sodium copper oxide (NaCuO₂) [Cmcm] by GGA-PBEsol -> lattice constant a 3.647 Å, lattice constant b 10.81 Å, lattice constant c 5.345 Å
TiVSe₂Te₂ [Pm], two-dimensional structure, layer number N = 1 by SevenNet-l3i5 (machine-learned potential) (remark: doubtful: it includes the strain energy of another functional's geometry) -> formation energy -0.70 eV/atom
AlBN2, (11-20) film, about 7 Å thick ({110} on the underlying cubic axes) by optB88-vdW -> calculated band gap 2.08 eV
Cu by RPBE -> density of states within about 0.4 eV of the Fermi level 0.273 states/eV per atom
Zr-Ta-Au compound ZrTa₅Au₂ [P-4m2] by EAM (force field) -> shear modulus (Hill average) 49.13 GPa, Young's modulus (Hill average) 134.4 GPa, highest zone-centre vibration of the computed cell 252.6 cm⁻¹, energy of mixing from Zr3Au and Ta3Au in the Pm-3n structure -38.16 meV/atom
Ge2Ga2Te5 [P-3m1] by DFT-LDA -> volume 25.8 Å³/atom
Hf2Zr2TaNbN6 [C2] by SevenNet-0 (machine-learned potential) -> formation energy -1.50 eV/atom
scandium gallium nitride (ScGaN₂) [P3m1], (11-20) surface, thickness t = 5.1 Å by PET-OMAD-S (machine-learned potential) -> surface energy 1.52 J/m2
Ni-In compound NiIn₂ [I4/mcm], (101) surface, thickness t = 8.4 Å by GGA-PBEsol (remark: doubtful) -> density of states within about 0.2 eV of the Fermi level 0.631 states/eV per atom
tantalum niobium selenide (TaNbSe₈) [P422] by GGA-PBE (remark: doubtful: it includes the strain energy of another functional's geometry) -> formation energy -0.50 eV/atom
NbSe2 [Cm] by rev-vdW-DF2 -> volume 22.4 Å³/atom [experiment: NbSe2 (P-6m2): volume 22.24 Å³/atom (diffraction)]
H₂FeSO₅ [C2/c], N dopant on an O site (4-fold site), 1 of 20 replaced by DFT-LDA -> lattice constant a 6.614 Å, lattice constant b 7.846 Å, lattice constant c 7.073 Å, mean distance from the doped site to its 2 nearest neighbours 1.037 Å, change in volume per atom -3.110 %